Computed values

crystal; symmetry; observed; theory; remark; result
VTiO4; Pmc2_1; -; PBEsol; -; "unit-cell parameter a 3.769 Å; lattice constant b 8.690 Å; lattice parameter c 5.831 Å; D_calc 2.831 g/cm³; ⟨dNN⟩ 1.813 Å; shortest V nearest-neighbor distance 1.743 Å"
AlPrGe; I4_1md; volume 22.07 Å³/atom (diffraction); PET-OMat-S (machine-learned potential); -; volume 22.9 Å³/atom
PbHf2SiO8; I-4m2; -; MACE-MPA-0 (machine-learned potential); without LO-TO splitting; ω_max(Γ) 897 cm-1
AlB3N2P2; P3m1; -; rev-vdW-DF2; -; volume 11.6 Å³/atom